Simulation summary

Cs₃VTe₄ (I4̄3m, #217) by GW (G0W0@r2SCAN) => theoretical energy band gap 2.55 eV
In₂Ga₄Te₅Se (Cm, #8) by rev-vdW-DF2 => theoretical min. direct gap 0.530 eV
MnPd₈ (I4/mmm, #139), -1% biaxial strain parallel to (110) by HSE12 => theoretical energy band gap 0.00 eV
BiSb₃SeTe₅, two-dimensional crystal, +2% in-plane uniaxial strain perpendicular to the shortest lattice vector by HSE06@PBE (remark: doubtful) => electron affinity (EA) 4.25 eV
NaS₂TaO₇ (Cmcm, #63) by r2SCAN+D3(BJ) => orientationally averaged effective hole mass (harmonic average) 1.180 m0, median of the optical transition energies 8.106 eV
Ti₂Fe₂Ir₂SnAl (P4̄m2, #115) by PBEsol+DMFT => largest screened d-shell local moment in the paramagnetic phase 0.757 Bohr magnetons, largest unscreened (instantaneous) d-shell local moment 1.809 Bohr magnetons, mass enhancement m*/m 2.065
ordered Ge₀.₁₂₅Si₀.₈₇₅ (R3̄m, #166), +1.6% biaxial strain parallel to (0001) by r2SCAN meta-GGA => atomic volume 22.1 Å³/atom
KAuCdS₂ (P2/c, #13), uniaxial [100] strain of -0.5% by DFT (PBEsol) => orientationally averaged effective hole mass (harmonic average) 0.879 m0, elastic strain energy 0.061 meV atom⁻¹, σ_uniaxial (tensile > 0) -0.117 GPa
monoclinic NbTe2 (C2/m), +1.5% uniaxial strain along [010] by r2SCAN meta-GGA => unit cell dimension a 14.95 angstrom, b-axis lattice constant 3.749 angstrom, lattice parameter c 9.589 angstrom, density 6.945 g cm⁻³, avg. NN distance rNN 2.752 angstrom, shortest bond length from Nb to its first coordination sphere 2.675 angstrom; vs experiment: NbTe2 (distorted 1T (1T') monoclinic, C2/m): a = 19.39, b = 3.642, c = 9.375 Å (300 K, X-ray diffraction, on the paper's own axes); unstrained NbTe2 (C2/m): density 7.6 g/cm³
Mn2Ga3 (P4/m), spins ferromagnetic by AM05 => magnetization M 0.99 μB per atom
Sr2BiTaO6 (Fm-3m), on the lattice of Ba2BiTaO6 by vdW-DF-cx => electron effective mass 0.56 m0
C₆H₁₈AlCl₃N₂ (Pnma, #62), uniaxial [100] strain of +1% by optB88-vdW (remark: doubtful: the result may have an error that comes from the set-up or the analysis) => electron effective mass 1.35 m0
C₄H₉N₅ (C2/c, #15), -0.5% biaxial strain parallel to (001) by rVV10 => atomic volume 8.5 Å³/atom; vs experiment: unstrained C4H9N5 (C2/c): volume 8.69 Å³/atom (150 K, diffraction)
RhNi₄ (I4/mmm, #139), -2% biaxial strain parallel to (001) by r2SCAN meta-GGA => magnetization M 0.78 μB per atom
AlTaNi2 (P4/mmm) by HSE06 hybrid DFT => enthalpy of formation -0.42 eV per atom
Ag₂SiTe₃ (Imm2, #44) by MACE-MPA-0 (machine-learned potential) => enthalpy of formation -0.10 eV per atom
HfRh₅ (Cmmm, #65) by r2SCAN-L (remark: doubtful: it includes the strain energy of another functional's geometry) => enthalpy of formation -0.46 eV per atom
CoPdS₂ (P6̄m2, #187) by r2SCAN+rVV10 => enthalpy of formation -0.25 eV per atom
Ba₂TlSbO₆ (R3̄, #148) by HSE06 hybrid DFT => atomic volume 14.8 Å³/atom
PbGeTeO6 (P312) by DFT (PBEsol) (remark: without LO-TO splitting) => highest phonon wavenumber at q = 0 (without LO–TO splitting) 677 cm^-1
Hf₅Zn₄Al (P4/mmm, #123) by HSE06 hybrid DFT => C33 130.3 GPa, C44 85.27 GPa, polycrystalline Poisson's ratio ν (Hill average) 0.338, longitudinal sound velocity vl (polycrystalline) 4.022 km/s, aggregate shear-wave velocity VS 1.992 km/s, Debye temperature from elastic constants 253.3 K
Sr₂ZrO₂Te₂ (I4/mmm, #139) by TASK => electron effective mass 0.59 m0
CaLa2Ni4Ga2 (C2/m) by DFT (PBEsol) => atomic volume 18.7 Å³/atom
ZrCrP (Pnma, #62) by r2SCAN meta-GGA => aggregate shear-wave velocity VS 4.164 km/s, Debye temperature from elastic constants 550.5 K
C7H8O2Te (P-1), -0.75% uniaxial strain along [010] by rVV10 => theoretical energy band gap 1.84 eV
YScCO (R-3m) by SevenNet-0 (machine-learned potential) => lowest optical phonon frequency at Γ (imaginary shown as negative) 70.90 cm^-1
TaWNbC₃ (P3m1, #156) by mBEEF => atomic volume 10.7 Å³/atom
Lu₂InGaC₂O₂ (P3m1, #156) by DFT (PBEsol) => enthalpy of formation -1.26 eV per atom
Zn2GaAl (C2/m), +1.2% biaxial strain in the (001) plane by HSE06 hybrid DFT (remark: doubtful) => elastic strain energy 2.514 meV atom⁻¹
CuGa₂PSe₂ (I4̄m2, #119), in the unit cell of CuIn₂PSe₂ by HSE06 hybrid DFT => theoretical min. direct gap 0.560 eV
PtRu (R-3m) by LDA+SOC => electronic density of states near the Fermi level (within about 0.2 eV) 1.382 states/eV per atom
Ti3SbO2 (P-3m1), at 9 GPa by HISS => atomic volume 12.0 Å³/atom